We ran DFT (PBE) on LaYHf₂O₇ (space group Imma) (remark: doubtful: it includes the strain energy of another functional's geometry) and found that its energy of formation is -3.50 eV/atom.
When Sr₂ZrHfO₆ (space group I4/m) is calculated with DFT (PBEsol), the hole mass (harmonic mean over directions) is 2.342 m_e.
When Tl₄C₃ (space group R3̄m) is calculated with PW91 (remark: doubtful: it includes the strain energy of another functional's geometry), the energy of formation is 1.55 eV/atom.
We ran DFT (PBE) on K₂VNbO₆ (space group Pm) (remark: doubtful: it includes the strain energy of another functional's geometry) and found that its energy of formation is -2.36 eV/atom.
We ran DFT (PBEsol) on ZrTiO4 (space group P2/c) (-2.4% biaxial strain in the (001) plane) and found that its longest distance from Zr to its first shell of neighbours is 2.131 Å and its strain normal to the (001) plane is 3.682 %.
We ran DFT (PBE) on PdAuSn2 (space group P-3m1) (+1.5% uniaxial strain along [0001]) and found that its volume is 22.2 Å³/atom.
When Ag₂FBr (space group P4/nmm) is calculated with PET-MAD-S 1.6 (machine-learned potential), the lowest optical phonon at the zone centre (negative if imaginary) is -36.42 cm⁻¹.
Measurements on unstrained CuBr (ZnS type, F-43m) find a static permittivity of 8. When copper(I) bromide-IV (under biaxial strain of +0.75% in the (001) plane) is calculated with PBE+D3(BJ) (remark: doubtful: the cell may not be fully relaxed), the static permittivity is 11.4.
When TaWTi₆C₈ (space group P2/m) (-1.5% uniaxial strain parallel to [010]) is calculated with DFT (PBEsol), the density of states within about 0.4 eV of the Fermi level is 0.261 states/eV per atom, the energy relative to the unstrained cell is 3.639 meV/atom and the uniaxial stress, positive in tension is -7.775 GPa.
We ran DFT (PBEsol) on TaNbP₂ (space group P6̄) and found that its energy of formation is -0.45 eV/atom.
When SnSiO4 (space group P2) (+1.2% biaxial strain in the (100) plane) is calculated with DFT (PBEsol), the lattice constant a is 5.704 Å, the lattice constant b is 5.333 Å, the lattice constant c is 8.499 Å, the density is 4.107 g/cm³, the mean distance to the nearest neighbour is 1.721 Å and the shortest distance from Si to its first shell of neighbours is 1.628 Å.
In experiments on Mo (Im-3m), the volume is 15.57 Å³/atom (diffraction). When Mo (space group Im-3m) is calculated with optB88-vdW, the volume is 15.8 Å³/atom.
We ran PET-MAD-S 1.6 (machine-learned potential) on Ga5BAs6 (space group Cm) and found that its volume is 21.0 Å³/atom.
We ran DFT (PBEsol) on BaSrTiSnO₆ (space group F4̄3m) and found that its hole mass (harmonic mean over directions) is 1.062 m_e.
When InGa₂AlO₆ (space group Cm) is calculated with MACE-MPA-0 (machine-learned potential), the energy of formation is -2.20 eV/atom.
When Cu₃PBi (space group Pmm2) is calculated with WC (remark: doubtful: it includes the strain energy of another functional's geometry), the energy of formation is 0.13 eV/atom.
We ran DFT (PBEsol) on ilmenite-type zinc metagermanate and found that its volume is 9.9 Å³/atom.
When MnCoPd₃Ni₃ (space group P4̄m2) is calculated with DFT (PBE), the lattice constant a is 3.728 Å, the lattice constant c is 7.526 Å, the density is 9.669 g/cm³ and the mean distance to the nearest neighbour is 2.574 Å.
When TiW₆ (space group Fmmm) is calculated with EAM (force field), the lowest optical phonon at the zone centre (negative if imaginary) is 44.40 cm⁻¹.
We ran PET-OMat-S (machine-learned potential) on Pt₃NiGeSi₃ (space group Pm) and found that its energy of formation is -0.55 eV/atom.
When Ga₃AlN₂Sb₂ (space group Pmm2) is calculated with PET-OMAD-S (machine-learned potential), the shear modulus (Hill average) is 26.25 GPa and the Young's modulus (Hill average) is 70.59 GPa.
We ran HSE06@PBE on Al₃P₂As (space group Cm) and found that its calculated smallest direct gap is 2.705 eV.
We ran PBEsol+D3(BJ) on lithium hydrosulfide (space group Pmc2₁) (remark: doubtful: it includes the strain energy of another functional's geometry) and found that its energy relative to the Pcca structure is -0.030 meV/atom.
We ran SevenNet-l3i5 (machine-learned potential) on niobium phosphide (space group P6₃/mmc) and found that its energy relative to the I41md structure is 357.6 meV/atom.
When Fe₆PtAu (space group P4/mmm) is calculated with EAM (force field), the bulk modulus is 145 GPa.
When InScO3 (space group Pm-3m) is calculated with SevenNet-l3i5 (machine-learned potential), the bulk modulus is 121 GPa.
When RuZr2N3 (space group P-3m1) is calculated with SevenNet-l3i5 (machine-learned potential), the volume is 11.9 Å³/atom.
When KNaCl₂ (space group P3̄m1) (under biaxial strain of +0.75% in the (0001) plane) is calculated with PBE0, the calculated band gap is 6.98 eV.
When ScNbMnCo (space group P4mm) is calculated with PET-OMat-S (machine-learned potential), the volume is 14.9 Å³/atom.
We ran SevenNet-0 (machine-learned potential) on magnesium metasilicate (space group C2/m) (+0.75% uniaxial strain parallel to [010]) and found that its lowest optical phonon at the zone centre (negative if imaginary) is 137.6 cm⁻¹.
When tetragonal barium peroxide is calculated with GW (G0W0 from PBE), the calculated band gap is 3.97 eV.
When Pb₂HfSnO₆ (space group Pmm2) is calculated with SCAN, the calculated smallest direct gap is 2.736 eV.